r²SCAN predicts that PdBiSe (space group P213) has a density of 9.533 g/cm³, a mean distance to the nearest neighbour of 2.682 Å, a lattice constant a of 6.501 Å and a mean distance from the Bi site to its 4 nearest neighbours of 2.761 Å. Experiment gives PdBiSe (P213) a density of 9.86 g/cm³ (padmaite) and a = 6.432 Å.

GGA-PBEsol predicts that AlZnTi (space group P63/mmc) has a density of 5.146 g/cm³, a mean distance to the nearest neighbour of 2.581 Å, a lattice constant a of 4.240 Å, a lattice constant c of 5.813 Å and a mean distance from the Zn site to its 11 nearest neighbours of 2.749 Å.